## Ba₈AgTa₇O₁₆N₈ (space group P4mm)
r2SCAN results
remark: the magnetic order is undecided
magnetic moment per atom: 0.00 μB per atom

## mullite-type Bi₂Ga₄O₉
r2SCAN results
elongation of the equilibrium crystal shape: 1.15
flatness of the equilibrium crystal habit: 1.18
average surface energy of the equilibrium crystal shape: 0.998 J m⁻²
E_f of a 5 nm nanoparticle: -1.734 eV per atom
particle sphericity from the Wulff construction: 0.91

## BaPt (space group R3̄m)
r2SCAN+rVV10 results
magnetic moment per atom: 0.00 μB per atom

## Nb₅Si₂As (space group I4/mcm)
r2SCAN+rVV10 results
D_calc: 7.67 g/cm3
energy relative to competing phases: 1 meV/atom
cohesive energy per atom: 6.55 eV per atom
DOS at EF: 0.50 per eV per atom

## UNi₄Cu (space group F4̄3m)
r2SCAN results
maximum atomic magnetic moment μ_max: 1.43 Bohr magnetons
μ_0M_s: 0.12 T
Fermi-level spin polarization magnitude: 62 %

## CoCrO₄ (cobalt chromate) (space group Cmcm)
r2SCAN+U results
ΔHf: -1.59 eV per atom

## L11 PdPt, (011̄2) surface
r2SCAN+rVV10 results
E_surf: 2.03 J m⁻²

## C14 Laves phase BaMg₂, interstitial H
r2SCAN results
net spin moment change of the simulation cell after inserting one hydrogen atom: 0.00 Bohr magnetons

## Fe₂VSi (space group Fm3̄m)
r2SCAN results
atomic volume: 11.2 Å³/atom
observed: volume = 11.15 Å³/atom (diffraction)

## 2H-cadmium iodide
r2SCAN+rVV10 results
average electron effective mass: 0.54 m0

## BaInF₅ (space group P2₁/c)
r2SCAN results
elongation of the equilibrium crystal shape: 1.52
flatness of the equilibrium crystal habit: 1.22
fraction of the Wulff shape covered by the predominant {hkl} family: 30 %
average surface energy of the equilibrium crystal shape: 0.432 J m⁻²
E_f of a 5 nm nanoparticle: -3.372 eV per atom
particle sphericity from the Wulff construction: 0.87

## HfTi₆Mn₂ (space group C2/m)
r2SCAN results
D_calc: 6.64 g/cm3
energy relative to competing phases: 18 meV/atom
cohesive energy per atom: 4.59 eV per atom
DOS at EF: 0.86 per eV per atom

## Ir₃AsSe₇ (space group R3)
r2SCAN+rVV10 results
D_calc: 9.39 g/cm3
energy relative to competing phases: -47 meV/atom
cohesive energy per atom: 4.53 eV per atom

## ordered TaTe₀.₅S₁.₅ (space group Imm2)
r2SCAN+rVV10 results
ΔHf: -1.00 eV per atom

## Mg₂Hg (space group Pnma)
r2SCAN results
bulk modulus K: 52 GPa

## NpRuGa₂ (space group P2₁/m), (121̄) surface
r2SCAN results
workfunction: 3.95 eV

## AsTeSe2 (space group P1), (-111) surface
r2SCAN+rVV10 results
E_surf: 0.15 J m⁻²

## Pd₂AuTe₆ (space group P3̄1m)
r2SCAN+rVV10 results
D_calc: 8.72 g/cm3
energy relative to competing phases: 6 meV/atom
cohesive energy per atom: 3.33 eV per atom
DOS at EF: 0.55 per eV per atom

## Mn₄FeGa (space group Cmmm)
r2SCAN results
ΔHf: -0.07 eV per atom

## NaCu₂O₂ (space group Pnma), (001) surface
r2SCAN results
hydrogen adsorption energy calculated with the r²SCAN functional: 0.42 eV
sulfur adsorption energy calculated with the r²SCAN functional: 1.60 eV
hydrogen adsorption energy minus sulfur adsorption energy with the r2SCAN meta-GGA functional: -1.18 eV

## BaCu₄As₂ (space group R3̄m), (112̄0) surface
PBEsol results
E_surf: 0.81 J m⁻²

## LaHo₂Si₄ (space group Immm)
r2SCAN results
ΔHf: -0.83 eV per atom

## Zn₈MoTe₇O₃₂ (space group C2)
r2SCANh results
ΔHf: -1.34 eV per atom

## 1T-TiTe2 (space group P-3m1)
r2SCAN+D4 results
shear modulus: 19 GPa
Young's modulus E: 46 GPa